Simulation summary

Within r2SCAN meta-GGA, tetragonal In₃GaSb₄ in I4̄2m (remark: doubtful: the gap is so narrow that the bands may be crossed or inverted) is found to have a calculated direct band gap of 0.051 eV.

Within HSE06 hybrid DFT, tetragonal PbSrTi₂O₆ in P4/mmm is found to have a calculated direct band gap of 3.398 eV.

Y3InS6 in Cmc21 (-2.25% uniaxial strain along [100]) was studied in HSE06 hybrid DFT, where its calculated direct band gap equals 3.105 eV, its strain-induced change in total energy equals 4.668 meV atom⁻¹ and its axial stress under uniaxial loading (tensile positive) equals -2.775 GPa.

Within DFT (PBEsol), monoclinic Cs₂HgSe₂ in C2/m (-1.2% biaxial strain in the (001) plane) is found to have a calculated direct band gap of 1.744 eV. Experimentally, unstrained Cs2HgSe2 (Pbam) has an optical gap of 2.9 eV (powder, diffuse reflectance onset).